Simulation summary

PtNi3Se6 (R3) was studied in BLYP+U, where its volume equals 19.5 Å³/atom.
Ta₂YLaO₈ (P2) was studied in r2SCAN+rVV10, where its volume equals 12.9 Å³/atom.
Within hybrid DFT (HSE06), PbAlO₃ (P3̄1m) (-0.5% uniaxial strain along [11-20]) is found to have a volume of 14.7 Å³/atom.
ordered Cd₀.₅Hg₀.₅Se₀.₂₅S₀.₅Te₀.₂₅ (Pm) was studied in Stillinger-Weber (force field), where its volume equals 27.7 Å³/atom.
Within PET-OMat-S+D3(BJ) (machine-learned potential), β-indium monoselenide (P6₃/mmc) (-1% uniaxial strain along [1-100]) is found to have a volume of 29.4 Å³/atom.
Within DFT (LDA), Ga₂Y₄O (I4/mmm) is found to have a volume of 21.6 Å³/atom.
ZrInAgTe₃ (P2₁/m) was studied in DFT (r2SCAN), where its volume equals 30.1 Å³/atom.
Within DFT (r2SCAN), ordered Sn₀.₅Si₀.₅As (I4̄2d) is found to have a volume of 24.3 Å³/atom.
NaNdSe2 (R-3m) was studied in GAM, where its volume equals 29.9 Å³/atom.
Within DFT-PBEsol, ordered Cd₀.₅Mg₀.₅S₀.₅Se₀.₅ (R3m) is found to have a volume of 25.3 Å³/atom.
chalcopyrite zinc germanium arsenide (I4̄2d) was studied in PBE0, where its volume equals 22.7 Å³/atom. When it is measured, the volume is 22.40 Å³/atom (diffraction).
Within DFT-PBEsol, Sn₄AsSbBr₂ (P2/m) is found to have a volume of 29.0 Å³/atom.
Within hybrid DFT (HSE06), CoZrAs (F4̄3m) (+1.2% biaxial strain in the (001) plane) is found to have a volume of 16.3 Å³/atom.
Within DFT-PBEsol, CaNi4O8 (R-3m) (+0.5% biaxial strain in the (0001) plane) is found to have a volume of 11.8 Å³/atom.
Within PET-OMat-S (machine-learned potential), SnLiTi₂ (Cmmm) is found to have a volume of 17.4 Å³/atom.
Within BEEF-vdW, NiTa₃ (Pm3̄n) is found to have a volume of 16.6 Å³/atom.
CoIn (Pm-3m) was studied in DFT-PBEsol, where its volume equals 14.4 Å³/atom.
Within DFT-PBEsol, In5NSb4 (I-4) is found to have a volume of 29.5 Å³/atom.
nickel orthosilicate spinel (+1.6% biaxial strain in the (110) plane) was studied in rigid-ion Morse (force field), where its volume equals 9.7 Å³/atom. Experimentally, unstrained Ni2SiO4 (Fd-3m) has a volume of 9.30 Å³/atom (296 K, diffraction).
ordered Ga₀.₅Al₀.₅P₀.₂₅Sb₀.₅As₀.₂₅ (C2) was studied in hybrid DFT (HSE06), where its volume equals 25.1 Å³/atom.
Within DFT (r2SCAN), SnInNb (Cmcm) is found to have a volume of 20.8 Å³/atom.
HgCuAuSiS₄ (I4̄) was studied in PET-MAD-S 1.6 (machine-learned potential), where its volume equals 20.5 Å³/atom.
TlKSe₃ (Cmc2₁) was studied in PET-OMAD-S (machine-learned potential), where its volume equals 28.0 Å³/atom.
Ba2Cu3S5 (Cmmm) (+3% biaxial strain in the (001) plane) was studied in hybrid DFT (HSE06), where its volume equals 25.4 Å³/atom.
Within DFT-PBEsol, ZnPt₇ (Fm3̄m) is found to have a volume of 14.8 Å³/atom.
Cd₃PBrI₂ (Pm) (+1.5% uniaxial strain along [010]) was studied in DFT (r2SCAN), where its volume equals 35.7 Å³/atom.
Within SevenNet-0 (machine-learned potential), Tl₂MoNaF₆ (Fm3̄m) is found to have a volume of 17.3 Å³/atom. When it is measured, the volume is 16.17 Å³/atom (diffraction).
Within DFT (LDA), Sr₃AsSb (Pmmn) is found to have a volume of 33.3 Å³/atom.
Within hybrid DFT (HSE06), Co₄Cu₃Ge₂ (P3̄m1) (remark: doubtful) is found to have a volume of 13.0 Å³/atom.
corundum-type vanadium sesquioxide (R3̄c) (-2.4% biaxial strain in the (10-10) plane) was studied in PET-OMat-S (machine-learned potential), where its volume equals 10.5 Å³/atom. Experimentally, unstrained V2O3 (R-3c) has a volume of 9.91 Å³/atom (diffraction).
ordered Ba₀.₅Sr₀.₅ZrO₃ (R3) was studied in rigid-ion Morse (force field), where its volume equals 16.1 Å³/atom.
ordered Ta₀.₅Nb₀.₅SiC₂ (P3m1) (-3% biaxial strain in the (10-10) plane) was studied in DFT (r2SCAN), where its volume equals 11.8 Å³/atom.